Simulation summary

Task: estimate the RPBE result for δ-vanadium nitride.
Answer: enthalpy of formation -0.83 eV/atom
As measured, VN (Fm-3m) has a formation enthalpy of -217.9 kJ/mol, or -1.129 eV/atom (298 K, Kubaschewski thermochemical tables).

Task: estimate the GGA-PBE result for Hf2ZrTiN4 (Cmmm).
Answer: enthalpy of formation -1.90 eV/atom

Task: estimate the LDA result for AsIn6P4Sb (Pm) (remark: doubtful: it includes the strain energy of another functional's geometry).
Answer: enthalpy of formation -0.16 eV/atom

Task: estimate the revPBE result for CGePbSn (P3m1) (remark: doubtful: it includes the strain energy of another functional's geometry).
Answer: enthalpy of formation 0.67 eV/atom

Task: estimate the SevenNet-l3i5 (machine-learned potential) result for GeO8SiZr2 (Cmmm).
Answer: enthalpy of formation -2.58 eV/atom

Task: estimate the GGA-PBE result for the strontium lead tin oxide SrPbSn2O6 (Pmm2).
Answer: enthalpy of formation -1.77 eV/atom

Task: estimate the GGA-PBE result for ZrHg3 (Pm-3m).
Answer: enthalpy of formation -0.08 eV/atom

Q: What does GGA-PBE give for the thallium chromium telluride TlCrTe2 (P4/mmm) (remark: doubtful: it includes the strain energy of another functional's geometry)?
A: The enthalpy of formation is 0.28 eV/atom.